Computed values

We ran PET-MAD, harmonic (on a structure that the potential relaxed and DFT didn't) on BaHg4Se5 (P-4m2) (element: Ba) and found that its wavenumber of the lowest-lying q = 0 optical phonon computed with an ML potential (negative for an unstable mode) is 12 cm⁻¹, its maximum phonon frequency at Γ from a machine-learned interatomic potential (no NAC) is 171 cm⁻¹, its lowest phonon frequency at cell-doubling wavevectors from a machine-learning potential (negative if imaginary) is 7 cm⁻¹, its most negative phonon frequency (MLIP, 0 if no imaginary modes) is 0 cm⁻¹, its upper limit of the phonon spectrum predicted by an ML potential is 179 cm⁻¹ and its average phonon frequency from a machine-learning interatomic potential is 95 cm⁻¹.
When triclinic WCuO₄ (P1̄) is calculated with r2SCAN, the atomic volume is 11.1 Å3/atom. In experiments on it, the volume is 11.10 Å³/atom (diffraction).
We ran r2SCAN on TiScN₂ (R3̄m) and found that its crystallographic density D_x is 4.87 g/cc, its decomposition energy ΔE_d (compound minus competing phases) is -1 meV/atom and its atomisation energy per atom is 6.64 eV per atom.
When Li5NCl2 (P-3m1) is calculated with r2SCAN, the calculated bandgap is 2.64 eV.
When BiPbTl (P3m1) is calculated with r2SCAN+rVV10, the atomic volume is 30.7 Å3/atom.
When SrPt2Al2 (I4/mmm) is calculated with r2SCAN, the ΔE_f is -0.94 eV per atom.
We ran r2SCAN+rVV10 on Sn₂CsBr₅ (I4/mcm) and found that its m_e* is 0.43 mₑ.
We ran vdW-DF3-opt2 on WLiN₂H₃ (P6̄m2) and found that its ΔE_f is -0.50 eV per atom.
When KTm2PS2 (P-3m1) is calculated with HSE06 (remark: 4f levels left out), the calculated min. direct gap is 2.51 eV.
When trigonal Bi₂Pt (P31m) is calculated with r2SCAN+rVV10, the free-carrier plasma frequency along the direction where it is highest is 3.99 eV and the intermediate-to-minimum plasma frequency ratio is 1.0.
We ran r2SCAN+rVV10 on nevskite (BiSe) and found that its ΔE_f is -0.36 eV per atom. Experiment gives it a formation enthalpy of -44 kJ/mol (298.15 K, solution calorimetry).
We ran r2SCAN on Li2TiGe2B2O10 (C2) and found that its crystallographic density D_x is 3.38 g/cc, its decomposition energy ΔE_d (compound minus competing phases) is 65 meV/atom and its atomisation energy per atom is 5.70 eV per atom.
We ran r2SCAN+rVV10 on Mg₂LiO₂ (R3̄m) and found that its atomic volume is 11.4 Å3/atom.
When TlInS2 (I-42d) is calculated with HSE06, the calculated min. direct gap is 3.18 eV. In experiments on TlInS2 (layered, C2/c), the smallest direct gap is 2.58 eV (10 K, absorption and reflection spectroscopy).
We ran PBEsol, harmonic on elpasolite FeNaK₂F₆ and found that its lowest non-acoustic phonon frequency at Γ using the PBEsol functional (negative values denote imaginary modes) is -54 cm⁻¹, its highest Γ-point phonon frequency without LO-TO splitting (PBEsol) is 528 cm⁻¹, its lowest cell-doubling zone-boundary phonon frequency from PBEsol (imaginary frequencies given as negative) is -51 cm⁻¹, its GGA-PBEsol frequency of the leading phonon instability (negative, 0 if absent) is -54 cm⁻¹ and its maximum lattice vibrational frequency at the PBEsol level is 540 cm⁻¹.
When PdNaH₂ (P4/mmm) is calculated with r2SCAN, the magnetization M is 0.00 μB/atom.
When CuK₅As₂ (P6₃/mmc) is calculated with HSE06, the calculated min. direct gap is 1.06 eV.
When Bi₂OS₂ (P4/nmm) is calculated with r2SCAN, the ε_∞ is 13.48.
When SiI3 (R-3) is calculated with HSE06+D3, the calculated min. direct gap is 3.80 eV and the crystallographic density D_x is 4.36 g/cc.
We ran r2SCAN+rVV10 on ZrCs₄Te₃Se (Pnma) and found that its atomic volume is 47.4 Å3/atom.
We ran AMSET without the carriers' screening of phonons (r2SCAN's bands fitted to HSE06's, with spin-orbit coupling) on Al₂AcH (P3m1) (temperature: 300, bands: hse06, carriers: holes, doping: 19) and found that its p-type Seebeck coefficient S (10¹⁹ cm⁻³, 300 K, AMSET) is 269 μV/K.
When Na2Li2Cu2Se3 (Immm) (temperature: 300) is calculated with PET-MAD, anharmonic (SCPH), on a structure that the potential relaxed and DFT didn't, the lowest static phonon frequency in the supercell at room temperature (SCPH, machine-learned potential) is 18 cm⁻¹, the static ω of the softest cell-doubling phonon (T = 300 K, SCPH, ML potential) is 28 cm⁻¹, the σ^A(300 K) from SCPH using an ML potential is 0.40, the SCPH phonon free energy at room temperature using a machine learning interatomic potential is -25.7 meV/atom and the lowest temperature of dynamical stability from SCPH with an MLIP is 0.0 K.
When Th₂SbTe (R3̄m) is calculated with PBEsol, the ΔE_f is -0.98 eV per atom.
When Ti₂CdBaO₆ (R3̄) (window: 120 400) is calculated with r2SCAN, the Raman shift of the strongest line from 120 to 400 cm⁻¹ is 334 cm⁻¹, the Raman scattering efficiency of the strongest peak in the 120–400 cm⁻¹ range is 333.3 10⁻⁹ per cm and steradian, the Raman efficiency summed over all non-longitudinal modes between 120 and 400 cm⁻¹ is 1030.9 10⁻⁹ per cm and steradian, the integrated intensity of the strongest Raman peak between 120 and 400 cm⁻¹ relative to the total above 50 cm⁻¹ (LO modes excluded) is 21 % and the highest Γ-point phonon frequency without LO–TO splitting is 756 cm⁻¹.
When Sr5Au4 (P21/c) is calculated with r2SCAN, the optical transmission window width above the lowest-energy plasmon is 0.00 eV, the width of the spectral range with hyperbolic behavior is 0.00 eV, the chroma C* is 20, the CIELAB L* is 87, the CIE a* is -8 and the b* (yellowness/blueness) is 18.
We ran r2SCAN on YAsSe (P4/nmm) and found that its magnetization M is 0.00 μB/atom.
We ran DD-r2SCANH with spin-orbit coupling on PbSb₂S₄ (R3̄m) and found that its DD-r²SCANH E_g(min. direct) − E_g(fundamental) is 0.00 eV.
We ran at 0 K, r2SCAN+rVV10 on PbK₂O₃ (Cmc2₁) and found that its largest clamped electro-optic coefficient is 3.25 pm/V, its maximum n³r (clamped) is 22.3 pm/V and its clamped n³r/ε in the optimal direction (ε parallel to the applied field) is 2.94 pm/V.
We ran linear response in PBEsol on Ag2HgZn (P4/mmm) and found that its electron-phonon mass enhancement parameter λ is 0.40.
When SrBaH₃ (P6̄m2) is calculated with r2SCAN, the ΔE_f is -0.50 eV per atom.
When HfBa₂PoO₆ (Fm3̄m) is calculated with HSE06, the atomic volume is 15.8 Å3/atom.
When Nb₂Sr₂O₅ (P4/mmm) is calculated with r2SCAN, the calculated bandgap is 0.00 eV.